Computed values

We ran r²SCAN on ordered Ta0.25Nb0.75C [Pm-3m] and found that its DOS within ~0.4 eV of EF is 0.348 states/eV per atom and its mixing enthalpy with respect to Fm-3m NbC and Fm-3m TaC is 1.580 meV atom⁻¹.
We ran EAM (force field) on the (110) surface of ZrTiCoPd [P4mm] (4.2 Å film) and found that its specific surface energy is 1.72 J/m2.
When the (110) face of V5Cr4 [I4/mmm] (d_slab = 12.3 Å) is calculated with HSEsol (remark: doubtful: it includes the strain energy of another functional's geometry), the specific surface energy is 3.32 J/m2.
We ran OFR2 on neutral In_{As} (site 1 of 3) in ordered InP0.5As0.375Sb0.125 [P3m1] (cell size N_atoms = 48) and found that its theoretical HOMO-LUMO gap is 0.000 eV.
When MnGaIn [Amm2] is calculated with HSE, the theoretical bandgap is 0.00 eV.
When Sr_{K} in RbKAlF5 [Pmmm] (on 1 of 4 sublattice sites) is calculated with r²SCAN, the theoretical widest DOS gap near the Fermi level EF is 6.935 eV and the theoretical HOMO-LUMO gap is 0.000 eV.
In the lab, PrRuSi (P4/nmm) shows a = 4.192, c = 6.88 Å (diffraction). We ran GGA-PBEsol on PrRuSi [P4/nmm] and found that its lattice constant a is 4.164 angstrom and its c is 6.709 angstrom.
When Nb_{Mo} in TaWMo2Co12 [P-6m2] (on 1 of 6 sublattice sites) is calculated with r²SCAN, the substitution energy E_sub is -0.74 eV.
When the (100) face of SrMg2SnSi [I4mm] (d_slab = 9.2 Å) is calculated with GGA-PBEsol, the WF is 3.41 eV.
We ran r2SCAN+SOC on Bi_{Cu} (site 1 of 2) in kesterite-type CZTS (on 1 of 10 sublattice sites) and found that its substitution energy E_sub is 3.24 eV.
When neutral Mo_{Pt} in MoCr4Pt [F-43m] (24-atom supercell, referenced to the pure elements) is calculated with MS1 (remark: doubtful: it includes the strain energy of another functional's geometry), the ΔEf is 0.77 eV.
When Ba2AuO2Cl [R-3m] is calculated with HSE, the lattice constant a is 4.300 angstrom, the c is 29.31 angstrom, the calculated density is 5.721 g cm⁻³, the ⟨dNN⟩ is 2.412 angstrom and the average bond length from Ba to its 3 closest atoms is 2.563 angstrom.
We ran HSE on the (11-20) face of MnFeNi2 [R3m] (d_slab = 4.9 Å) (remark: doubtful: the result may owe much to the strain of another method's geometry) and found that its net magnetization is 2.18 μB per atom.
When Hf_{Nb} (site 1 of 2) in TiNb3Mo4 [Pmmm] (8.33% Hf doping) is calculated with r2SCAN+SOC, the DOS within ~0.4 eV of EF is 0.985 states/eV per atom.
We ran rVV10 on a 2D sheet of ZrSSe [Pmn21] (2-layer) and found that its directionally averaged hole effective mass (harmonic mean) is 0.223 mₑ.
When Ba substituting for Cs in Cs2NaWF6 [Fm-3m] (1 in 6) is calculated with SOGGA (remark: doubtful: the average over energy may be far from the value at the Fermi level itself, and can even change the other way), the DOS within ~0.4 eV of EF is 0.818 states/eV per atom.
We ran WC on the (100) face of MgScHf [P4/nmm] (d_slab = 9.5 Å) and found that its theoretical bandgap is 0.00 eV.
When the (11-20) face of SrAg2Te2 [P-3m1] (d_slab = 9.3 Å) is calculated with r2SCAN+rVV10, the specific surface energy is 0.51 J/m2.
When Sn substituting for Ge in SrGeP2O8 [C2/m] (1 in 4) is calculated with HSEsol, the theoretical widest DOS gap near the Fermi level EF is 6.395 eV and the theoretical HOMO-LUMO gap is 6.395 eV.
When neutral Sr_{Te} in strontium tellurate (SrTeO4) [C2/c] (cell size N_atoms = 24) is calculated with r²SCAN (remark: doubtful: two programs disagree under PBEsol), the largest on-site spin moment is 0.990 Bohr magnetons.
We ran GGA-PBEsol on Ga4Al2PSb4As [P1] and found that its ΔEf is -0.17 eV/atom.
We ran PET-OMat-S (machine-learned potential) on Zn_{Hg} in AgHg2AlTe4 [I-42m] (on 1 of 8 sublattice sites) and found that its substitution energy E_sub is -0.59 eV.
We ran MACE-MPA-0 (machine-learned potential) on NiAg2Cu3Ir [Cm] and found that its vt (polycrystal) is 1.923 km s⁻¹ and its ΘD (elastic) is 267.9 K.
We ran HSE on neutral V_{Hf} (site 2 of 2) in a sheet of Hf2ZrS4Se2 (cell size N_atoms = 36) (remark: doubtful) and found that its CBM depth below vacuum is 6.65 eV.
We ran r²SCAN on neutral V_{Co} (next to 5 Co and 6 Si) in Co3Si2 [P-6m2] (cell size N_atoms = 30) (remark: doubtful: the cells may differ in a second way, such as a distortion that only some of them made, so their differences needn't come from the stated change) and found that its mean radial displacement of the defect's first coordination shell (positive outward) is -0.006 angstrom and its largest host-atom relaxation distance is 0.314 angstrom.
We ran r²SCAN on the (010) face of SbGaS2Te [Cc] (d_slab = 13.9 Å) and found that its CBM depth below vacuum is 4.13 eV.
We ran HISS on the (010) face of NbW2Mo3 [Cmmm] (d_slab = 9.5 Å) and found that its theoretical bandgap is 0.00 eV.
We ran PET-OMat-S (machine-learned potential) on Sc4PdCu2Ga [R-3m] and found that its mean atomic volume is 18.0 A^3/atom.
We ran r²SCAN on the (001) surface of Ag3In2Sn2 [C2/m] (9.6 Å film) and found that its specific surface energy is 0.41 J/m2.
When W2TiMoTe8 [P1] is calculated with rVV10, the DOS within ~0.4 eV of EF is 0.503 states/eV per atom.
We ran GGA-PBEsol on the (11-20) face of VMo2CrN4 [P3m1] (d_slab = 4.2 Å) and found that its specific surface energy is 2.91 J/m2.
When FeTi2Si2 [P4/mbm] is calculated with r²SCAN, the ΔEf is -0.67 eV/atom.